DFT results

B20 RuSi, uniaxially strained by +0.8% along [110] by PET-OMAD-S (machine-learned potential) => atomic volume 12.9 Å³/atom
monoclinic Lu$_2$SSe$_2$ in C2/m, no. 12, C2/m atomic arrangement by SevenNet-l3i5 (machine-learned potential) => Hill-averaged shear modulus G$_H$ 26.74 GPa, E$_{Hill}$ 67.65 GPa, maximum phonon frequency at Γ (simulation cell) 301.3 cm-1, energy relative to the Immm ordering -16.92 meV/atom, ν (Hill average) 0.265, polycrystalline longitudinal sound velocity 3.537 km s⁻¹
Cd2Be4Se3Te3 in P3m1 by HSE06 => atomic volume 23.5 Å³/atom
double perovskite Sr2AlTaO6 in Fm-3m by HSE06 => effective mass of electrons 0.78 m_0
zinc-blende NbN, under an applied pressure of 1.5 GPa by vdW-DF2 => atomic volume 14.2 Å³/atom; vs measured: NbN (Fm-3m) at ambient pressure: volume = 10.47 Å³/atom (diffraction)
tetragonal Mn$_2$NiAl$_3$ in P4/mmm, no. 123 by PBEsol => calculated band-gap energy 0.00 eV
cubic Li$_2$MoO$_4$ in Fd-3m, no. 227 by LC-ωPBE => calculated smallest valence-to-conduction band gap at the same k-point 11.23 eV
triclinic C12H12Br2Cl2AuN2 in P-1, [100] axis strained by +2.4%, remaining dimensions unchanged by rVV10 => density of electronic states g(E) within roughly 0.4 eV on either side of the Fermi level 0.091 states/eV per atom
monoclinic LiAsO$_2$ in P2$_1$/m, no. 11 by LDA (remark: doubtful: it relaxed to a cell whose proportions differ from the given one's by over 8%; without LO-TO splitting) => top zone-centre optical mode 818 cm-1
ScB4N5 in I-4 by HSE06 => effective mass of electrons 1.82 m_0
hexagonal ZrVSi in P-62m, no. 189 by HSE06 (remark: doubtful) => atomic volume 16.7 Å³/atom; vs measured: ZrVSi (P4/nmm): volume = 16.41 Å³/atom (diffraction)
hexagonal Cr$_4$AlN$_3$ in P6$_3$/mmc, no. 194 by r²SCAN => atomic volume 10.5 Å³/atom
rhombohedral Ti$_3$NiS$_6$ in R-3, no. 148 by PBEsol => calculated band-gap energy 0.00 eV; vs measured: Ni0.3333TiS2 (alloy): band gap = 0 eV (a metal, no gap)
rhombohedral Cu$_3$Ag$_3$In$_2$ in R-3m, no. 166, +1.5% (10-10) biaxial strain by PET-OMat-S (machine-learned potential) => strain-induced change in total energy 2.409 meV/atom, half-trace of the in-plane stress tensor (compression negative) 1.535 GPa
monoclinic BiSe$_2$ in C2/m, no. 12, +1.5% equibiaxial strain in (001), other strain components zero by GFN1-xTB (tight binding) => strain-induced change in total energy 6.107 meV/atom, half-trace of the in-plane stress tensor (compression negative) 2.629 GPa
orthorhombic CoNi$_3$Al$_4$ in Pmmm, no. 47, +2% (100) biaxial strain by r²SCAN => unit-cell parameter a 2.767 angstrom, b-axis length 4.137 angstrom, lattice parameter c 8.283 angstrom, calculated density 6.007 g/cm3, mean nearest-neighbor separation 2.477 angstrom, shortest Al–X distance (X in the first shell) 2.471 angstrom